Computed values

When NaBa2NCl2 (P-3m1) is calculated with GGA-PBEsol, the volume is 25.2 Å³/atom.
As measured, MgSc2S4 (Fd-3m) has a band gap of 3.0 eV (powder, 300 K, optical). We ran GGA-PBE on MgSc2S4 (Fd-3m) and found that its calculated VBM–CBM gap is 1.58 eV.
We ran GGA-PBE on Ba2PbGeO6 (Fm-3m) (without spin polarization) and found that its formation energy per atom is -1.88 eV per atom.
When Mn3FeIr2 (I41md) is calculated with r²SCAN, the volume is 13.4 Å³/atom.